NiTeI6 (R3) by r2SCAN+rVV10 -> volume per atom 37 Å3/atom
Ba6Fe2O9 (Cmmm) by r2SCAN+U -> volume per atom 18 Å3/atom
Ta5NiGe2 (I4/mcm) by r2SCAN -> volume per atom 16 Å3/atom
lutetium oxybromide (R-3m) by r2SCAN+D4 -> volume per atom 20 Å3/atom [experiment: LuOBr (P4/nmm): volume 19.73 Å³/atom (293 K, diffraction)]
Na2MnCl4 (P42/mmc) by r2SCAN+U -> volume per atom 24 Å3/atom [experiment: Na2MnCl4 (Pbam): volume 22.66 Å³/atom (diffraction)]
LiAuGa (P-62m) by r2SCAN -> volume per atom 16 Å3/atom
CoIBr (I212121) by r2SCANh -> volume per atom 35 Å3/atom
strontium aluminum tantalate (I4/m) by PBE -> volume per atom 12 Å3/atom
Zr4Rh7Si6 (Im-3m) by r2SCAN -> volume per atom 15 Å3/atom
orthorhombic lanthanum titanium trioxide, spin-unpolarized by PBE -> volume per atom 12 Å3/atom [experiment: LaTiO3 (Pnma): volume 12.52 Å³/atom (diffraction)]
YZrNS2 (Fddd) by r2SCAN -> volume per atom 21 Å3/atom
Cd3In2Si3O12 (Ia-3d) by HSE06 -> volume per atom 12 Å3/atom
BaY2Se4 (Pm) by HSEsol -> volume per atom 32 Å3/atom
Cs3NiO2(O2)2 (P-1) by r2SCAN+U -> volume per atom 25 Å3/atom
TaOsB (Pmma) by PBE -> volume per atom 12 Å3/atom
Na3AlP2 (Ibam) by r2SCAN -> volume per atom 22 Å3/atom [experiment: volume 22.63 Å³/atom (diffraction)]